With r²SCAN+rVV10, we obtain for Cs2BiBr5 (#62) (remark: without LO-TO splitting) a top optical phonon of 164 cm-1. Experimentally, BiTeBr (ambient-pressure layered phase, BiTeI type, P3m1) has a highest zone-centre phonon of 152 cm⁻¹ (single crystal, 300 K, Raman spectroscopy). Calculations on BiTeBr (Pnma) with r²SCAN+rVV10 (remark: without LO-TO splitting) yield a top optical phonon of 154 cm-1. With r²SCAN+rVV10, we obtain for AgPbCl3 (R3c) (remark: without LO-TO splitting) a top optical phonon of 224 cm-1. Calculations on NaNbO3 (phase Q) with r²SCAN+rVV10 (remark: without LO-TO splitting) yield a top optical phonon of 919 cm-1. Calculations on CsAuSe (Cmcm) with r²SCAN+rVV10 (remark: without LO-TO splitting) yield a top optical phonon of 233 cm-1. Calculations on KPd2S3 (#166) with r²SCAN (remark: without LO-TO splitting) yield a top optical phonon of 326 cm-1. With r²SCAN+rVV10, we obtain for BaAg2SiSe4 (#121) (remark: without LO-TO splitting) a top optical phonon of 413 cm-1. Calculations on Hf2N2Se (Immm) with r²SCAN+rVV10 (remark: without LO-TO splitting) yield a top optical phonon of 684 cm-1.